CsCl-type plutonium monotelluride
functional: vdW-DF2
Debye characteristic temperature from elastic data: 154.4 K

tetragonal Fe2MnSi (space group #123), parallel spin configuration
functional: LDA
magnetic moment: 0.75 μB/atom
lab value: Fe2MnSi (Fm-3m): saturation moment per atom 0.4625 μB (2 K, spontaneous magnetization)

trigonal CInNbTa (space group #164)
functional: HSE06
remark: without LO-TO splitting
ω_max(Γ): 680 cm-1

orthorhombic Al3Ti2W (space group #38)
functional: HSE06
calculated energy gap: 0.00 eV

rhombohedral CdCl3Na (space group #148)
functional: HSE06
remark: doubtful
direction-averaged hole mass m_h (harmonic mean): 2.014 m_e

trigonal F6InSrV (space group #149)
functional: PBEsol
heat of formation: -2.87 eV per atom

tetragonal MoNb3Ru2 (space group #123), -0.75% axial strain in the [001] direction
functional: MS0
elastic strain energy: 1.962 meV atom⁻¹
axial stress under uniaxial loading (tensile positive): -2.219 GPa

trigonal B6Ga2N5P3 (space group #156), cell parameters taken from Al2B6N5P3
functional: TASK
calculated direct band gap: 0.829 eV